Calculated properties

Crystal & Symmetry & Functional & Calculated band gap [eV] & expt. \\
\hline
cubic RaF2 & Fm-3m & hybrid DFT (HSE06) & 7.90 & - \\
LaAuSn & P63mc & DFT (r2SCAN) & 0.00 & - \\
tetragonal SnBe2SiAs4 & I-4 & hybrid DFT (HSE06) & 1.31 & - \\
monoclinic In3Pt2MgBa2 & Cm & DFT (r2SCAN) & 0.00 & - \\
hexagonal Sn2Pd3Ba & P6mm & hybrid DFT (HSE06) & 0.00 & - \\
CsPaV2O8 & P-3m1 & hybrid DFT (HSE06) & 4.74 & - \\
orthorhombic RuPd2Te6 & Pnnm & r2SCAN+rVV10 & 0.00 & - \\
rhombohedral PbPdB2O6 & R-3 & hybrid DFT (HSE06) & 2.70 & - \\
SrCuSi4O10 & P4/ncc & hybrid DFT (HSE06) & 4.70 & - \\
tetragonal PaBr4 & I4_1/amd & hybrid DFT (HSE06) & 3.02 & - \\
ZnGa2Sn2 & P4/mbm & hybrid DFT (HSE06) & 0.00 & - \\
SrCaAu2Zn2 & P-3m1 & DFT (r2SCAN) & 0.00 & - \\
Ba3Cr2O7 & P-1 & hybrid DFT (HSE06) & 2.06 & - \\
rhombohedral TaHTe2 & R3m & hybrid DFT (HSE06) & 1.83 & - \\
monoclinic ScPdLaSe3 & P2_1/m & hybrid DFT (HSE06) & 0.22 & - \\
Mg4Pt2GeSi & P-6m2 & hybrid DFT (HSE06) & 0.00 & - \\
YbPuGe2O7 & C2 & r2SCAN+U & 0.00 & - \\
rhombohedral LuTlSe2 & R-3m & hybrid DFT (HSE06) & 1.46 & - \\
orthorhombic GaCu3La3 & Cmcm & DFT (r2SCAN) & 0.00 & - \\
Na2PaMoO6 & C2/m & hybrid DFT (HSE06) & 1.69 & - \\
trigonal VNbCSe2 & P3m1 & hybrid DFT (HSE06) & 0.00 & - \\
orthorhombic AlMgGe & Pnma & DFT (r2SCAN) & 0.00 & - \\
monoclinic FeSr2As2O6 & C2/m & hybrid DFT (HSE06) & 3.26 & - \\
monoclinic CdPoI & C2/m & hybrid DFT (HSE06) & 1.21 & - \\
CsRb3Cl4 & Cmmm & hybrid DFT (HSE06) & 6.27 & - \\
RaYAgTe3 & Cmcm & r2SCAN+rVV10 & 1.09 & - \\
tetragonal Fe2EuAs2 & I4/mmm & hybrid DFT (HSE06) & 0.00 & band gap 0 eV (tetragonal ThCr2Si2-type, metallic, no gap) \\
tetragonal Pd4Ca2GeP3 & P-4m2 & DFT (r2SCAN) & 0.00 & - \\
NbMnAs2 & Pnma & hybrid DFT (HSE06) & 0.00 & - \\
tetragonal GaLaRb2O4 & I-4 & hybrid DFT (HSE06) & 4.50 & - \\
monoclinic Ti2CdSrO6 & C2/c & hybrid DFT (HSE06) & 4.77 & - \\
triclinic Ag3Mo3O13As & P-1 & DFT (r2SCAN) & 1.80 & - \\